Calculated properties

PET-MAD-S 1.6 (machine-learned potential) gives TiMo2Si6 [C222, orthorhombic] a volume of 13.4 Å³ per atom.
PBEsol predicts that AuNi5Sn2 [I4/mmm, tetragonal] has a volume of 13.4 Å³ per atom.
PBEsol predicts that Ti3Ni2PdGe3 [Amm2, orthorhombic] has a volume of 14.1 Å³ per atom.
MACE-MPA-0 (machine-learned potential) predicts that Na2CdSnSe4 [I-4] has a volume of 31.6 Å³ per atom.
GAM gives BaTiO3 [C2221, orthorhombic] a volume of 14.2 Å³ per atom. When BaTiO3 (R3m) is measured, the volume is 12.83 Å³/atom (diffraction).
SevenNet-0 (machine-learned potential) predicts that Ba2InAuAs2 [P-6m2] has a volume of 30.7 Å³ per atom.
r2SCAN predicts that SbNbO4 [I41/a, tetragonal] has a volume of 12.7 Å³ per atom. Experimentally, SbNbO4 (Pna21) has a volume of 13.47 Å³/atom (diffraction).
r2SCAN predicts that In2SnS [I-42d, tetragonal] has a volume of 31.1 Å³ per atom.
MACE-MPA-0+D3(BJ) (machine-learned potential) predicts that BaMgO2 [P4/nmm, tetragonal] has a volume of 15.3 Å³ per atom.
PBEsol predicts that La3FeGe [P4mm, tetragonal] has a volume of 26.3 Å³ per atom.
PBEsol gives RbCuS [P63/mmc, hexagonal] a volume of 22.6 Å³ per atom.
LDA gives Al4NP2Bi [P-4m2, tetragonal] a volume of 18.9 Å³ per atom.